Calculated properties

We ran r2SCAN on YMgAuO3 (space group P63mc) and found that its V/N is 14.8 A^3/atom.
We ran r²SCAN+U on Ba2Sr6Ti5Re3O24 (space group C2/m) and found that its V/N is 12.6 A^3/atom.
We ran r2SCAN on Mn3AlAs3 (space group C2221) and found that its V/N is 21.1 A^3/atom.
When IrAs3 (space group Im-3) is calculated with r²SCAN+rVV10, the V/N is 19.1 A^3/atom. Experimentally, it has a volume of 18.97 Å³/atom (diffraction).